Calculated properties

According to WC, tetragonal KYHf2O6 (P4/mmm) (remark: doubtful) has a hole effective mass (harmonic mean over directions) of 1.242 m_0.

According to PW91, a sheet of PtS2 (same cell size and shape as PtSe2) has an ionization energy of 6.3 eV.

According to PBE+D3+U, cubic TmAu (Pm-3m) (same cell size and shape as TmHg) has a magnetic moment per atom of 0.7 Bohr magnetons per atom.

At the MACE-MPA-0 (machine-learned potential) level, trigonal NaAuCl2 (P3m1) shows a volume per atom of 29 A^3/atom.

According to PET-MAD-S 1.6 (machine-learned potential), VWMoSi6 (Fmm2) (+2.25% shear strain between [100] and [010]) has an elastic strain energy of 4.423 meV per atom and a shear component of the stress tensor of 4.779 GPa.

According to r²SCAN, trigonal CdMnTe2 (P-3m1) (remark: not the ground state) has a magnetic moment per atom of 1.3 Bohr magnetons per atom.

At the GGA-PBE level, orthorhombic ZnSnPAs (I212121) ((001) plane strained biaxially by -2%) shows an elastic strain energy of 6.077 meV per atom and an avg. in-plane stress (+ = tension) of -1.972 GPa.

According to PBE+D3(BJ), trigonal ordered HfS1.5Se0.5 (P3m1) has a hole effective mass (harmonic mean over directions) of 0.303 m_0.

At the GGA-PBEsol level, MnFe2Ni3 (C2/m) (-1% uniaxial strain along [100]) shows a magnetic moment per atom of 1.3 Bohr magnetons per atom.

According to r²SCAN, MnTl2O4 (Fd-3m) has a magnetic moment per atom of 0.0 Bohr magnetons per atom.

According to PBE+D3(BJ), trigonal ordered Cd0.5Hg0.5Se0.5Te0.5 (P3m1) (uniaxially strained by -1.5% along [0001]) has a frequency of the lowest Γ-point optical mode (negative values denote imaginary frequencies) of 18.14 cm^-1.

At the GGA-PBE level, monoclinic ZrAl5C6 (C2/m) (under +1.5% shear between [010] and [001]) shows a mean density of states in a window of roughly ±0.4 eV centred on E_F of 0.527 states/eV per atom, an elastic strain energy of 0.439 meV per atom and a shear component of the stress tensor of 0.885 GPa.

At the GGA-PBEsol level, cubic PtGa2 (Fm-3m) (same cell size and shape as PtSn2) shows a calculated band gap E_g of 0.0 eV. As measured, unstrained PtGa2 (CaF2 type, Fm-3m) has a band gap of 0 eV (a metal, no gap).

At the LDA level, Ta3N5 (Cmcm) shows a calculated band gap E_g of 1.1 eV.

At the GW (G0W0@PBE) level, hexagonal InAlO3 (P63/mmc) shows a calculated band gap E_g of 4.1 eV.

At the GGA-PBE level, monoclinic Nb6AsP5 (C2) (uniaxial ε_[100] = +3%, ε_⊥ = 0) shows an elastic strain energy of 16.98 meV per atom and a uniaxial stress σ (positive in tension) of 10.93 GPa.

At the SevenNet-l3i5 (machine-learned potential) level, Mg6AlSn (P-6m2) (+2.25% biaxial strain in the (11-20) plane, other dimensions held) shows an elastic strain energy of 5.814 meV per atom and an avg. in-plane stress (+ = tension) of 1.788 GPa.

At the rigid-ion Morse (force field) level, hexagonal BaTiSi3O9 (P-6c2) ((10-10) plane strained biaxially by -0.5%) shows an elastic strain energy of 0.504 meV per atom and an avg. in-plane stress (+ = tension) of -1.189 GPa.

According to rSCAN, Pd2Si (P63/mmc) (at 20 GPa) has a volume per atom of 13 A^3/atom. Experiment gives Pd2Si (P-62m) at ambient pressure a volume of 13.94 Å³/atom (diffraction).

According to MACE-MPA-0 (machine-learned potential), rhombohedral TaCrC2 (R-3m) has a compression modulus of 279 GPa.

At the GGA-PBE level, orthorhombic WTi3O8 (C222) shows a volume per atom of 12 A^3/atom.

According to r²SCAN, a sheet of ordered GeS0.5Se0.5 (remark: doubtful: it relaxed to a cell whose proportions differ from the given one's by over 8%) has an electron affinity of 3.3 eV.

At the r²SCAN level, hexagonal WVS4 (P-6m2) shows a mean density of states in a window of roughly ±0.2 eV centred on E_F of 0.095 states/eV per atom, a spin polarization near the Fermi level of -52.17 % and a maximum spin magnetic moment on a single atom of 0.965 Bohr magnetons.

According to GGA-PBEsol, MgInAlO4 (R3m) (+1% uniaxial strain along [0001]) has an average lateral strain of -0.292 %.